Simulation summary

Q: What does r2SCAN+rVV10 give for BeGeN2 in Pna2_1, no. 33?
A: The cell volume per atom is 9.2 Å³ per atom.

Task: estimate the r²SCAN result for FeCoAl in P3m1.
Answer: cell volume per atom 11.6 Å³ per atom

Q: What does r²SCAN give for K2BaTa2O7 in I4/mmm?
A: The cell volume per atom is 14.7 Å³ per atom.

Task: estimate the r²SCAN result for W4MoO12 in C2/m.
Answer: cell volume per atom 11.7 Å³ per atom

In the lab, CeRh2B2C (I4/mmm) shows a volume of 12.52 Å³/atom (diffraction).
Task: estimate the r²SCAN result for CeRh2B2C in I4/mmm, no. 139.
Answer: cell volume per atom 12.5 Å³ per atom

In the lab, Ti5Sn3 (P63/mcm) shows a volume of 19.13 Å³/atom (diffraction).
Q: What does r²SCAN give for Ti5Sn3 in P63/mcm?
A: The cell volume per atom is 19.0 Å³ per atom.

In the lab, H5As3O10 (P-1) shows a volume of 10.29 Å³/atom (diffraction).
Task: estimate the r2SCAN+rVV10 result for H5As3O10 (triarsenic acid) in P-1, no. 2.
Answer: cell volume per atom 9.9 Å³ per atom

Q: What does r²SCAN give for ZnHfO3 in R-3c, no. 167?
A: The cell volume per atom is 11.8 Å³ per atom.